4H-ZnSe in P63mc, started as P63mc (form 2) | r2SCAN | theoretical density 5.270 g/cm3 | average nearest-neighbor distance ⟨d<sub>NN</sub>⟩ 2.453 Å | cell parameter a 4.003 Å | lattice constant c 13.11 Å | d<sub>min</sub>(Zn–any atom) 2.452 Å; vs experiment: ZnSe (cubic, F-43m): density 5.266 g/cm³ (300 K)
rock-salt GaP in Fm-3m | SG4 | DOS within ~0.2 eV of E<sub>F</sub> 0.514 states/eV per atom | avg. Fermi velocity v<sub>F</sub> 8.347 10⁵ m/s
As2S3 in P21/m | HSE06+D3(BJ) | calculated minimum direct energy gap 1.270 eV | hole effective mass (harmonic mean over directions) 0.405 m_e | median of the optical transition energies 3.047 eV; vs experiment: As2S3 (phase not stated): smallest direct gap 2.9 eV (single crystal, 10 K, strong direct-transition edge, optical absorption)
ordered Sn<sub>0.25</sub>Ge<sub>0.125</sub>Si<sub>0.625</sub> in Amm2 | PBEsol | enthalpy of formation 0.12 eV per atom
Sc<sub>2</sub>PbSb in Cmcm | MACE-MPA-0 (machine-learned potential) (remark: without LO-TO splitting) | maximum zone-center phonon frequency (no LO-TO splitting) 211 cm-1
V<sub>8</sub>CrMo<sub>3</sub> in C2/m | PBEsol (remark: without LO-TO splitting) | maximum zone-center phonon frequency (no LO-TO splitting) 302 cm-1
C<sub>18</sub>H<sub>12</sub>N<sub>2</sub>S<sub>2</sub> in P-1 | HSE06+D3(BJ) | calculated minimum direct energy gap 1.328 eV
CaTiF<sub>6</sub> in R-3m | PET-MAD-S 1.6 (machine-learned potential) | cell volume per atom 12.0 Å³/atom
La<sub>5</sub>Pb<sub>2</sub>O<sub>12</sub> in C2/m | SevenNet-0 (machine-learned potential) | compression modulus 109 GPa
AgHgPS4 in I-4 | r2SCAN+rVV10 | calculated minimum direct energy gap 2.139 eV; vs experiment: AgHgPS4 (Pc): band gap 2.63 eV (optical band gap)
C<sub>6</sub>Al<sub>2</sub>Cl<sub>10</sub>N<sub>2</sub>S<sub>4</sub> in P-1, under 0.5 GPa | rVV10 | cell volume per atom 21.0 Å³/atom; vs experiment: C6Al2Cl10N2S4 (P-1) at ambient pressure: volume 22.63 Å³/atom (293 K, diffraction)
Co3Ni5 in I-4m2 | MACE-MPA-0 (machine-learned potential) | softest optical mode frequency at q = 0 (negative if unstable) 152.4 cm-1
A15 V<sub>3</sub>Sn in Pm-3n, (111) biaxial strain, ε = -1.5% | HSE06 | calculated band gap 0.00 eV; vs experiment: unstrained V3Sn (A15, Pm-3n): band gap 0 eV (a metal, no gap)
ordered Sn<sub>1.5</sub>Ge<sub>0.5</sub>C<sub>5</sub> in R3m | PET-MAD-S 1.6 (machine-learned potential) (remark: without LO-TO splitting) | maximum zone-center phonon frequency (no LO-TO splitting) 1223 cm-1
CrS in P63/mmc, +2.4% biaxial strain in the (0001) plane | PBEsol+SOC | net magnetic moment μ 0.00 μB/atom
HfNbCSi in R3m | PBEsol | enthalpy of formation -0.63 eV per atom
KTlAu<sub>2</sub>I<sub>4</sub> in I222, -3.6% equibiaxial strain in (010), other strain components zero | HSE06 (remark: doubtful) | effective mass of electrons 0.92 m_e
K<sub>2</sub>SrCdSb<sub>2</sub> in P-4m2 | PET-OMAD-S (machine-learned potential) | cell volume per atom 35.5 Å³/atom
Ti2HfMoC4 in C2/m, +0.75% biaxial strain in the (001) plane | CHGNet 0.3.0 (machine-learned potential) | E<sub>strained</sub> − E<sub>unstrained</sub> 1.499 meV/atom | mean in-plane stress σ<sub>∥</sub> (positive = tensile) 2.922 GPa
Al<sub>3</sub>N<sub>2</sub>Sb in Immm | PBEsol | cell volume per atom 14.4 Å³/atom
LaY3Hf4O14 in R-3m, -1.5% biaxial strain in the (0001) plane, other dimensions held | r2SCAN | mean in-plane stress σ<sub>∥</sub> (positive = tensile) -7.176 GPa
Ba2IrPdO6 in Fm-3m, on the lattice of Ba2IrNiO6 | LDA+U | DOS within ~0.2 eV of E<sub>F</sub> 1.171 states/eV per atom
ordered Zr<sub>0.5</sub>Ti<sub>0.5</sub>Ir<sub>2</sub>Cu in P4/mmm, (100) biaxial strain, ε = +2% | SOGGA11 | DOS within ~0.4 eV of E<sub>F</sub> 0.741 states/eV per atom
ZrTi2SnS8 in P3m1 | r2SCAN-L | effective mass of electrons 1.16 m_e